Hg₂Zn₃Se₃Te₂ (space group Cm) | PET-OMAD-S+D3(BJ) (machine-learned potential) (remark: without LO-TO splitting) | highest-frequency Γ mode without LO–TO splitting 225 cm-1
HfZrTi2As2 (space group I4mm) | v2-sregTM | average DOS within approximately ±0.4 eV of the Fermi level 0.582 states/eV per atom
SrCuSF (space group P4/nmm), -3.6% [001] uniaxial strain | PBEsol+D3(BJ) | strong optical absorption onset E_onset at 10 μm⁻¹ 2.745 eV | reflectivity at 589 nm 22.76 % | index of refraction n for 589 nm light 2.821 | imaginary refractive index (589 nm) 0.089 | index of refraction n for 193 nm light 2.092 | imaginary refractive index (193 nm) 0.933
Sr₂CaPBi (space group P4/mmm) | DFT (LDA) (remark: without LO-TO splitting) | highest-frequency Γ mode without LO–TO splitting 357 cm-1
Na₃Sr₃Sb₂Bi (space group P6̄2m) | optB88-vdW | mean atomic volume 32.2 Å^3/atom
NiCu₅Sn₂ (space group Pmm2), same cell size and shape as AgCu₅Sn₂ | hybrid DFT (HSE06) | calculated E_g 0.00 eV
C5H4O3 (space group P21/c) | HSE06+D3 | calculated E_g 4.72 eV
Mn₂CoGe (space group F4̄3m) | DFT (r2SCAN) (remark: doubtful: the run may have ended in a false, metastable or unconverged electronic or spin state) | magnetic moment 2.24 μ_B/atom [experiment: saturation moment per atom = 0.7475 μB (polycrystal, 5 K, SQUID)]
double perovskite LiLa₂NbO₆, +0.5% [001] uniaxial strain | hybrid DFT (HSE06) | calculated direct gap E_g,dir 5.168 eV
TiZrCN (space group P4mm) | PET-OMat-S (machine-learned potential) | mean atomic volume 11.4 Å^3/atom
Hf₂V₃Fe (space group R3̄m) | MACE-MPA-0 (machine-learned potential) | bulk modulus B_0 163 GPa
MnCo₅Al₆ (space group Cmmm) | optPBE-vdW | magnetic moment 0.08 μ_B/atom
W₂MoSiC₄ (space group P3m1), (0001) biaxial strain, ε = -1% | PET-OMat-S (machine-learned potential) | strain energy per atom 2.264 meV/atom | ⟨σ_∥⟩ (tension positive) -3.018 GPa
In₅Br₄I (space group C2/m), shear strain of +3.6% between the [001] and [010] directions | WC | calculated direct gap E_g,dir 0.915 eV
LaPt2GeSb (space group P4/nmm) | PET-OMat-S (machine-learned potential) | lowest optical-branch frequency at the BZ center (negative for an imaginary mode) -37.16 cm-1
Pt₈GaGe₂ (space group Immm) | DFT (PBEsol) | bulk modulus B_0 221 GPa
GaBi₃Se₂Te₄ (space group Imm2) | DFT (r2SCAN) | mean atomic volume 31.0 Å^3/atom
Bi₂Te₃ (bismuth telluride) (space group P3̄m1), (0001) biaxial strain, ε = -2% | GLLB-SC | calculated E_g 1.42 eV [experiment: unstrained Bi2Te3 (tellurobismuthite, R-3m): band gap = 0.15 eV]
TaZn₈ (space group I4/mmm), same cell size and shape as TaAu₈ | DFT (PBEsol) | average DOS within approximately ±0.2 eV of the Fermi level 0.353 states/eV per atom
CsB3S5 (space group P1), +3% uniaxial strain along [100] | DFT (PBEsol) | hole effective mass (harmonic mean over directions) 1.927 m_0 | strain energy per atom 3.208 meV/atom | longitudinal stress in uniaxial tension (+) or compression (−) 1.522 GPa
CsY₂TlS₄ (space group P6̄m2) | hybrid DFT (HSE06) | E_form -1.84 eV per atom
NaAc₂FeO₆ (space group Fm3̄m) | optB88-vdW (remark: not the ground state; doubtful) | hole effective mass (harmonic mean over directions) 2.469 m_0
Ba₂Cu₂Cd₂O₅ (space group C2/m) | DFT (PBEsol) (remark: without LO-TO splitting) | highest-frequency Γ mode without LO–TO splitting 519 cm-1
Mo (molybdenum) (space group Fm3̄m) | LAK | mean atomic volume 16.6 Å^3/atom [experiment: Mo (Im-3m): volume = 15.57 Å³/atom (diffraction)]